Simulation summary

PBE gives AlGaAs₂ [No. 123] a bulk modulus B of 79 GPa.
PET-OMat-S (machine-learned potential) gives the (100) surface plane of TaRe [No. 65] (film 9.4 angstroms in thickness) a surface energy σ of 3.3 J/m2.
PBE predicts that CdCu₃O₄ [No. 156] has an a-axis length of 3.267 Å and a lattice constant c of 11.07 Å.
MACE-MPA-0 (machine-learned potential) gives a neutral tantalum vacancy (V(Ta)) in TaMoC₂ [No. 187] (36 atoms per supercell, pure elements as reference) an energy of formation of 3.9 eV.
r2SCAN gives Zn substituting for Al (site 2 of 3) in D023 ZrAl3 [I4/mmm] (8.33% Zn) a density of states N(E) averaged over approximately EF ± 0.4 eV of 0.255 states/eV per atom.
r2SCAN+rVV10 predicts that a two-dimensional structure of ScGe₂SbS₅ [No. 156] (2L) has a mean nearest-neighbour (NN) spacing of 2.626 Å, a thickness between the outermost atoms of 27.84 Å and a mean interlayer d-spacing of 15.44 Å.
PET-OMAD-S (machine-learned potential) gives beta-diantimony tetroxide a cell volume per atom of 13 Å3/atom. Experimentally, SbO2 (C2/c) has a volume of 12.66 Å³/atom (diffraction).
PBEsol predicts that BeGePAs [No. 160] has a density of states N(E) averaged over approximately EF ± 0.4 eV of 0.099 states/eV per atom.
PBEsol predicts that the (010) surface plane of PdNiGeSi [No. 26] (film 17.8 angstroms in thickness) has a calculated band-gap energy of 0.0 eV.
HSE06@PBE gives rutile-type ZrO2 [P42/mnm] a calculated largest eigenvalue gap in the neighborhood of the Fermi level of 5.566 eV and a calculated energy gap between occupied and unoccupied states of 5.566 eV. Measurements on ZrO2 (phase not stated) find a band gap of 5.8 eV (gate oxide).
PBEsol gives La2Sb [I4/mmm] (under +1.6% of biaxial strain in the (001) plane) an a-axis length of 4.646 Å and a lattice constant c of 17.83 Å. In the lab, unstrained La2Sb (I4/mmm) shows a = 4.626, c = 18.06 Å (powder, 298 K, X-ray diffraction).
r2SCAN+D3(BJ) predicts that a sheet of alpha-SnO [P4/nmm] (5 layers) has a conduction band minimum below the vacuum level of 4.0 eV. In experiments on SnO (P4/nmm), the electron affinity is 3.8 eV (printed film about 4 nm thick, UPS).
PET-OMAD-S (machine-learned potential) predicts that Mg₂SSe [No. 156] has an enthalpy of formation of -1.3 eV/atom.
LDA predicts that the (001) surface of SnS2 [Fd-3m] (5.3 Å film) has a conduction band minimum below the vacuum level of 5.0 eV. In experiments on SnS2 (2H polytype, hexagonal layered, P-3m1), the electron affinity is 4.16 eV (single crystal, (001) face, 300 K, IPES and XPS secondary electron cut-off).
PBEsol gives a lanthanum-on-titanium substitution (La(Ti)) in half-Heusler TiPtSn [No. 216] (1 in every 8 substituted) (remark: doubtful) a total spin moment ms of the cell of 0.364 μ_B and a largest local spin magnetic moment μ_spin of 0.038 μ_B.
PBE+D3(BJ) gives a neutral fluorine interstitial (Fᵢ) in 1T-titanium diselenide (27 atoms per supercell) a density of states N(E) averaged over approximately EF ± 0.4 eV of 0.316 states/eV per atom.